First-principles data

With TASK, we obtain for pyrite-type germanium(IV) oxide a calculated smallest direct gap of 2.760 eV. As measured, GeO2 (rutile, P42/mnm) has a band gap of 4.68 eV (10 K, optical absorption).
Calculations on Cd4SO3 (space group P6_3mc) with HSE06 yield a calculated band gap of 1.30 eV.
Calculations on ZrPtGa (space group P6_3/mmc) (+1.5% [11-20] uniaxial strain, lateral dimensions fixed) with PBEsol yield a lowest optical phonon at the zone centre (negative if imaginary) of 58.00 cm⁻¹.
With SOGGA, we obtain for Hf3Ag2AuZn6 (space group Immm) a calculated band gap of 0.00 eV.
With SevenNet-0+D3(BJ) (machine-learned potential), we obtain for BaSr2SiO5 (space group Fmmm) a formation energy of -3.03 eV per atom.
Calculations on ordered Cd0.25Zn0.75S0.5Te0.5 (space group R3m) with PET-OMAD-S+D3(BJ) (machine-learned potential) yield a lowest optical phonon at the zone centre (negative if imaginary) of 15.45 cm⁻¹.
Calculations on ZnSi (space group R-3m) with r2SCAN yield a lowest optical phonon at the zone centre (negative if imaginary) of -80.34 cm⁻¹.
With r2SCAN, we obtain for beryllium telluride (space group F-43m) (+1% [001] uniaxial strain, lateral dimensions fixed) an energy relative to the unstrained cell of 0.700 meV/atom and a uniaxial stress, positive in tension of 1.006 GPa.
With HSE06, we obtain for HfV3CN3 (space group Amm2) a calculated band gap of 0.00 eV.
Calculations on LuScCu2O2Te2 (space group P4mm) (using the LuScCu2O2Se2 cell parameters) with B1WC yield a calculated band gap of 1.70 eV.
With PBEsol, we obtain for ordered Ti2CS0.5Se0.5 (space group P-6m2) a formation energy of -1.29 eV per atom.
Calculations on lanthanum oxytelluride (space group I4/mmm) with DD-RSH-CAM yield a calculated smallest direct gap of 3.268 eV.
With HSE12s, we obtain for Sr2GaO4 (space group I4/mmm) a volume of 13.4 Å³ per atom.
With OFR2, we obtain for Ba2LaHfO6 (space group C2/m) a calculated band gap of 0.00 eV.
Calculations on RbCa2TaO5 (space group Immm) with r2SCAN (remark: without LO-TO splitting) yield a highest zone-center phonon frequency of 737 cm⁻¹.
With HISS, we obtain for AgCuAl2Se4 (space group I-42m) a calculated smallest direct gap of 2.316 eV, a hole mass (harmonic mean over directions) of 0.445 m_e, a shear modulus (Hill average) of 25.27 GPa, a Young's modulus (Hill average) of 67.22 GPa, an elastic constant C11 of 88.21 GPa and an elastic constant C12 of 59.51 GPa.